First-principles data

r2SCAN predicts that BiY4Sb3 (P63/mmc, hexagonal) has a bulk modulus B0 of 62 GPa.

r2SCAN predicts that Zn2Ta2N (P-3m1, trigonal) has a bulk modulus B0 of 180 GPa.

r2SCAN gives AlAs (aluminum arsenide) (Pbca, orthorhombic) a bulk modulus B0 of 71 GPa. Measurements on AlAs (F-43m) find a bulk modulus of 74 GPa (X-ray diffraction in a diamond anvil cell).

r2SCAN predicts that Rh3Mo2VTi2C4 (P63/mmc, hexagonal) has a bulk modulus B0 of 267 GPa.

r2SCAN predicts that Al4Cu3BiO12 (Im-3, cubic) has a bulk modulus B0 of 229 GPa.

r2SCAN gives BiRh2Sr5 (I4/mcm, tetragonal) a bulk modulus B0 of 32 GPa.

r2SCAN gives Sn3CaF12 (P1, triclinic) a bulk modulus B0 of 7 GPa.

r2SCAN+rVV10 gives InPtTe (R-3m, rhombohedral) a bulk modulus B0 of 58 GPa.

r2SCAN+rVV10 gives IrPO4 (Cmcm, orthorhombic) a bulk modulus B0 of 150 GPa.

r2SCAN predicts that YRbO2 (R-3m, rhombohedral) has a bulk modulus B0 of 88 GPa.

r2SCAN predicts that AlFe6Nb4Si (P-3m1, trigonal) has a bulk modulus B0 of 170 GPa.

r2SCAN+rVV10 predicts that TcB6O12 (P-1) has a bulk modulus B0 of 57 GPa.

r2SCAN predicts that AlLa4N3 (P4mm, tetragonal) has a bulk modulus B0 of 90 GPa.

r2SCAN predicts that Y3Rb2BO4N2 (R-3m, rhombohedral) has a bulk modulus B0 of 93 GPa.

r2SCAN+rVV10 predicts that BiBa2KI2 (R-3m, rhombohedral) has a bulk modulus B0 of 18 GPa.

r2SCAN gives CdSrO2 (R-3m, rhombohedral) a bulk modulus B0 of 116 GPa.

r2SCAN predicts that Sn4PtIr3 (Pmna, orthorhombic) has a bulk modulus B0 of 166 GPa.

r2SCAN gives SrSiO3 (P-1) a bulk modulus B0 of 88 GPa. When SrSiO3 (Pm-3m) is measured, the bulk modulus is 211 GPa (diamond-anvil cell P-V data).

r2SCAN predicts that BiGaRh2 (P4/nmm, tetragonal) has a bulk modulus B0 of 48 GPa.

r2SCAN gives Mg4MnNbN6 (C2) a bulk modulus B0 of 185 GPa.

r2SCAN gives Nb4CsO10 (P-1, triclinic) a bulk modulus B0 of 42 GPa.

r2SCAN predicts that monoclinic InGaO3 (C2/m) has a bulk modulus B0 of 153 GPa.

r2SCAN+U predicts that ordered MgHf0.5Ti0.5O3 (R-3, rhombohedral) has a bulk modulus B0 of 168 GPa.

r2SCAN+rVV10 gives Ir2La4Te (R-3m, rhombohedral) a bulk modulus B0 of 44 GPa.